Computed values

DFT-PBE run on Bi2Sb2SeTe5 (space group Cm), (010) surface, 6.4 Å film (remark: doubtful: it includes the strain energy of another functional's geometry) finished: surface energy = 0.36 J m⁻²
DFT-PBE run on CdZn3S4 (space group P3m1), (11-20) surface, 9.8 Å film finished: calculated min. direct gap = 2.160 eV [measured: Cd0.25Zn0.75S (alloy, P63mc): band gap = 3.2 eV (film, optical absorption)]
r2SCAN+rVV10 run on GeCr₂SiTe₆ (space group R3, rhombohedral), two-dimensional crystal, 2-layer finished: total magnetic moment per atom = 0.60 μ_B/atom
DFT-PBEsol run on Al₃In₂P₂As₃ (space group R3m, rhombohedral), (112̄0) facet, film 8.1 angstroms in thickness finished: CBM depth below vacuum = 4.17 eV
r2SCAN+D4 run on Sr5Ca3 (space group I4/mmm), La substituting for Ca (next to 2 Ca and 10 Sr), 1 in 12 finished: N(E) within ~0.4 eV of EF = 1.236 states/eV per atom
DFT-PBE run on SnGeTe2 (space group R3m), (11-20) surface, 8.6 Å film finished: CBM depth below vacuum = 3.75 eV
DFT-PBEsol run on TiTaGeSi3 (space group C2), (100) surface, 4.2 Å film finished: work function = 4.41 eV
DFT-PBEsol run on SnSb2Te4, sheet finished: lattice parameter a = 4.290 Å, out-of-plane distance between the outermost atoms = 10.99 Å